With DFT-LDA, we obtain for the (110) surface of HfRhPdSn [F-43m] (9.2 Å film) a work function φ of 4.17 eV.
With GGA-PBEsol, we obtain for Ti2Se3 [R-3c, rhombohedral] an incompressibility of 89 GPa.
Calculations on Ta3Ge2 [P4/mbm] with PET-MAD-S 1.6 (machine-learned potential) yield a G_H of 74.51 GPa, a Hill Young's modulus E_H of 195.9 GPa, a C11 of 259.2 GPa, a C12 of 161.7 GPa, a C13 of 128.3 GPa and a C33 of 235.5 GPa.
Calculations on Au replacing Nb in lithium niobite [P63/mmc, hexagonal] (sublattice concentration 1/8) with r²SCAN yield a unit-cell parameter a of 2.936 Å, a unit-cell edge length c of 10.42 Å, an average of the 6 shortest interatomic distances from the doping site of 2.340 Å and a ΔV_atom/V_atom of 2.422 %.
Calculations on Mn substituting for V (site 1 of 4) in HfNbV2C4 [R3m] (25% Mn) with GGA-PBEsol (remark: doubtful) yield a total magnetic moment per cell of 1.846 Bohr magnetons.
Calculations on FeSbTe [Pnma, orthorhombic] with HISS (remark: not the ground state; doubtful: it relaxed to a cell whose proportions differ from the given one's by over 8%) yield a volume per atom of 30.1 Å^3/atom.
Calculations on Ca2MgNi2 [C2/m, monoclinic] with r²SCAN yield a D(E) averaged from about 0.4 eV below to about 0.4 eV above E_F of 0.472 states/eV per atom.
Calculations on the (10-10) surface of La3ZnIn2 [P-3m1, trigonal] (4.7 Å thick) with HSE yield a work function φ of 2.97 eV.
Calculations on neutral antisite Mg on the Pt sublattice (site 3 of 5) in Mg3ScPt12 [P4/mmm, tetragonal] (32 atoms per supercell, pure elements as reference) with GGA-PBEsol yield a formation energy of -0.58 eV.
Calculations on the (001) surface of Cs2MnSnTe4 [Fddd, orthorhombic] (19.0 Å thick) with GGA-PBEsol yield a maximum local spin moment of 4.234 Bohr magnetons.
Calculations on a (100) slab of Ir2CoZn (~9 Å thick) with GGA-PBEsol (remark: doubtful) yield a unit-cell parameter a of 3.698 Å, a lattice parameter b of 7.483 Å, an average nearest-neighbor distance of 2.559 Å and a z_max − z_min of the atomic positions of 7.640 Å.
With mBEEF, we obtain for C replacing B in LaCoBN [P4/nmm, tetragonal] (sublattice concentration 1/8) a D(E) averaged from about 0.4 eV below to about 0.4 eV above E_F of 0.179 states/eV per atom.
Calculations on the (010) surface of MnNi5 [Cmmm, orthorhombic] (20.9 Å thick) with GGA-PBEsol yield a calculated E_g of 0.00 eV.
Calculations on a two-dimensional structure of ordered W0.5Mo0.5SSe [C2/m, monoclinic] (2 monolayers) with r²SCAN yield a calculated direct gap E_g,dir of 1.754 eV. As measured, W0.5Mo0.5SSe (alloy, P63/mmc) has an optical gap of 1.74 eV (nanostructure, UV-Vis absorbance).
Calculations on Pt replacing Au (next to 3 Au) in La2Au3Cu [Pmm2, orthorhombic] (sublattice concentration 1/12) with MACE-MPA-0 (machine-learned potential) yield a substitution energy of -0.43 eV.
With GGA-PBEsol, we obtain for the (100) surface of Mg6CuZn [I4/mmm, tetragonal] (6.6 Å thick) a D(E) averaged from about 0.2 eV below to about 0.2 eV above E_F of 0.449 states/eV per atom.
Calculations on the (010) surface of Pd2Bi [Cmc21, orthorhombic] (18.2 Å thick) with HSE03 yield a calculated E_g of 0.00 eV. Experiment gives bulk Pd2Bi (B8_1, P63/mmc) a band gap of 0 eV (a metal, no gap).
Calculations on the neutral Si self-interstitial in X2-scandium monosilicate (32-atom supercell) with HSE (remark: doubtful) yield a calculated largest gap near E_F of 2.299 eV.
With GGA-PBEsol, we obtain for Ge replacing W in tungsten diphosphide [Cmc21, orthorhombic] (sublattice concentration 1/12) a D(E) averaged from about 0.4 eV below to about 0.4 eV above E_F of 0.255 states/eV per atom.
Calculations on Si replacing Ga (site 1 of 3) in ScGa3Al3N7 [R3m, rhombohedral] (16.7% Si doping) with BEEF-vdW yield a calculated largest gap near E_F of 0.725 eV and a calculated gap between the highest occupied and lowest unoccupied levels of 0.000 eV.
With GGA-PBEsol, we obtain for CoPt2Ni3 [P-3m1] a volume per atom of 12.3 Å^3/atom.
With MACE-MPA-0 (machine-learned potential), we obtain for Sb replacing Te (site 3 of 8) in HfZr2PtTe8 [P3m1, trigonal] (sublattice concentration 1/32) (remark: doubtful: it includes the strain energy of another functional's geometry) a substitution energy of 1.36 eV.
Calculations on a (11-20) film of LiCeCu2P2 (about 8 Å thick, with Lu for the outermost Ce) with HSE yield a maximum local spin moment of 0.971 Bohr magnetons.
With r2SCAN+D4, we obtain for neutral antisite Zn on the Ag sublattice (next to 12 Ag, 1 Ca and 1 Zn) in CaAg11Zn [P-1, triclinic] (26-atom supercell) a D(E) averaged from about 0.4 eV below to about 0.4 eV above E_F of 0.308 states/eV per atom.
Calculations on Co2NbGe2 [I4/mmm, tetragonal] with SOGGA yield a calculated E_g of 0.00 eV.
With HSE12s, we obtain for the (010) surface of dibarium silicate [P21/m, monoclinic] (11.4 Å thick) an E_vac − E_CBM of 1.43 eV.
Calculations on ScZrCoGe2 [C2/m] with r²SCAN yield a unit-cell parameter a of 10.02 Å, a lattice parameter b of 3.966 Å and a unit-cell edge length c of 9.562 Å.
With r²SCAN, we obtain for a neutral vacant Au site (site 6 of 7) in PdAu14In [Amm2, orthorhombic] (32-atom supercell) a D(E) averaged from about 0.4 eV below to about 0.4 eV above E_F of 0.268 states/eV per atom.
With PBEsol+DMFT, we obtain for the (100) surface of CoCrAs2 [Pmn21, orthorhombic] (6.9 Å thick) a largest lasting magnetic moment of any d shell in the paramagnetic regime of 3.707 Bohr magnetons and a largest instantaneous d-shell magnetic moment of 3.898 Bohr magnetons.
With HSE12, we obtain for the (110) surface of Nb4VIr5 [P4/mmm, tetragonal] (8.0 Å thick) a calculated E_g of 0.00 eV.
Calculations on P replacing O (site 1 of 3) in NaH3N2C2O3 [P21/m, monoclinic] (sublattice concentration 1/12) with GGA-PBEsol yield a substitution energy of 3.96 eV.
With GGA-PBEsol, we obtain for Ti4NiZn [P4/mmm, tetragonal] an incompressibility of 136 GPa.